{"compound": "FeNi3Al4", "space_group": "P4/mmm", "system": "-2.4% biaxial strain in the (100) plane", "method": "r2SCAN", "density of states within about 0.2 eV of the Fermi level [states/eV per atom]": 0.556, "energy relative to the unstrained cell [meV/atom]": 8.789, "mean in-plane stress, positive in tension [GPa]": -4.810}
{"compound": "HfIrRhSn", "space_group": "I-4m2, no. 119", "method": "vdW-DF-cx", "density of states within about 0.2 eV of the Fermi level [states/eV per atom]": 0.427, "mean Fermi velocity [10⁵ m/s]": 2.479}
{"compound": "B20 RuGe", "space_group": "P213, no. 198", "system": "+2.25% biaxial strain in the (111) plane", "method": "B3PW91", "remark": "doubtful", "theoretical band gap [eV]": 1.0, "measured": "unstrained RuGe (B20 cubic, P213): band gap 0.15 eV (ceramic, electrical resistivity)"}
{"compound": "TaV3Ge2C2", "space_group": "P3m1, no. 156", "method": "OFR2", "density of states within about 0.2 eV of the Fermi level [states/eV per atom]": 0.529}
{"compound": "NiMoP2", "space_group": "P63/mmc, no. 194", "method": "SevenNet-l3i5 (machine-learned potential)", "volume [Å³/atom]": 14}
{"compound": "Cu2Sc2STe3", "space_group": "C2, no. 5", "system": "+0.5% biaxial strain in the (100) plane", "method": "PET-OMat-S+D3(BJ) (machine-learned potential)", "volume [Å³/atom]": 22}
{"compound": "YTi2Rh3", "space_group": "P4/mmm, no. 123", "system": "on the lattice of YHf2Rh3", "method": "SCAN", "remark": "doubtful", "density of states within about 0.2 eV of the Fermi level [states/eV per atom]": 0.657}
{"compound": "C40 CrSi2", "system": "at 10 GPa", "method": "HSE06", "theoretical smallest direct gap [eV]": 1.519, "measured": "CrSi2 (P6222) at ambient pressure: smallest direct gap 0.67 eV (optical absorption)"}
{"compound": "CoRhSi4", "space_group": "P4/mmm", "method": "r²SCAN+rVV10", "remark": "doubtful: it includes the strain energy of another functional's geometry", "energy of mixing from CoSi2 and RhSi2 in the Fm-3m structure [meV/atom]": -9.005}
{"compound": "KAgZn3SO3", "space_group": "Cm, no. 8", "method": "PBEsol", "bulk modulus [GPa]": 53}
{"compound": "TiP-type MoC", "method": "r2SCAN", "remark": "without LO-TO splitting", "highest zone-center phonon frequency [cm-1]": 699}
{"compound": "Cu2IrHg", "space_group": "P4/mmm, no. 123", "system": "on the lattice of Cu2IrZn", "method": "PBEsol", "remark": "without LO-TO splitting", "highest zone-center phonon frequency [cm-1]": 273}